With HSE06+D3, we obtain for GeS2 (Ibam) (on the lattice of SiS2) a theoretical direct band gap of 3.510 eV. Calculations on In3AsS3 (Cm) with MS-PBEl yield a theoretical direct band gap of 0.739 eV. Calculations on Li7TaO6 (R3) (+2.4% uniaxial strain along [0001]) with r²SCAN50+SOC yield a theoretical direct band gap of 9.683 eV. Calculations on K2CdGeS4 (C2) with SG4 yield a theoretical direct band gap of 2.314 eV. Calculations on La4Sc2O9 (P-3m1) (on the lattice of La4Y2O9) with r²SCAN+D3(BJ)-ATM yield a theoretical direct band gap of 3.357 eV. Calculations on AgGaSe2 (P-4m2) with TASK yield a theoretical direct band gap of 0.999 eV. Experimentally, AgGaSe2 (I-42d) has a band gap of 1.8 eV. With GGA-PBEsol, we obtain for LaBS3 (C2/m) a theoretical direct band gap of 1.714 eV. Experimentally, LaBS3 (Pna21) has a band gap of 2.9 eV (powder, diffuse reflectance). With HSE06 hybrid DFT, we obtain for Hg2Cd3S4Se (R3m) (+3% biaxial strain in the (0001) plane, other dimensions held) a theoretical direct band gap of 0.696 eV, an E_strained − E_unstrained of 18.30 meV atom⁻¹ and a mean in-plane stress σ∥ (positive = tensile) of 3.481 GPa. With HSE06 hybrid DFT, we obtain for InAl2P2N (I-4m2) a theoretical direct band gap of 1.096 eV. With revPBE0, we obtain for BaLaS2F (P4/nmm) (+1% biaxial strain in the (100) plane, other dimensions held) a theoretical direct band gap of 2.218 eV, an E_strained − E_unstrained of 1.924 meV atom⁻¹ and a mean in-plane stress σ∥ (positive = tensile) of 1.135 GPa. Calculations on wurtzite BeO (P63mc) (-1.5% biaxial strain in the (11-20) plane) with PBE0 yield a theoretical direct band gap of 10.50 eV. Experimentally, unstrained BeO (P63mc) has a band gap of 10.6 eV. With HSE06 hybrid DFT, we obtain for TlBr2I (C2/m) a theoretical direct band gap of 2.814 eV.